In the lab, CuSO4 (Pnma) shows a highest zone-centre phonon of 1195 cm⁻¹ (powder, Raman). CuSO₄ (I4̄) was studied in MACE-MPA-0 (machine-learned potential) (remark: doubtful: it relaxed to a cell whose proportions differ from the given one's by over 8%; without LO-TO splitting), where its highest Γ-point phonon frequency equals 942 cm^-1. Within SevenNet-0 (machine-learned potential), NbRhPtZn (I-4m2) is found to have a ΔH_f of -0.54 eV atom⁻¹. Within DFT (PBEsol), Sc7Ti (P-6m2) is found to have a bulk elastic modulus of 62 GPa. Within vdW-DF, NiAs-type BiRh is found to have a lowest optical phonon frequency at Γ (imaginary shown as negative) of 93.91 cm^-1. Within r2SCAN+rVV10, Al₃Ga₄NP₆ (R3m) is found to have a volume per atom of 18.8 Å³ per atom. Cd₂NiRh (P4/mmm) was studied in MACE-MPA-0 (machine-learned potential) (remark: doubtful: it relaxed to a cell whose proportions differ from the given one's by over 8%), where its Hill-averaged shear modulus G_H equals 33.86 GPa, its aggregate Young's modulus Y (VRH) equals 92.41 GPa, its elastic constant C11 equals 169.1 GPa, its elastic constant C12 equals 58.75 GPa, its elastic constant C13 equals 112.1 GPa and its elastic constant C33 equals 121.5 GPa. Within PET-OMat-S (machine-learned potential), Ge2Sn2S3Se (Pm) (remark: doubtful: it relaxed to a cell whose proportions differ from the given one's by over 8%) is found to have a highest zone-center phonon frequency of the computed cell of 273.6 cm^-1. Within DFT (PBEsol), TaScP₂ (P4/mmm) is found to have a bulk elastic modulus of 151 GPa.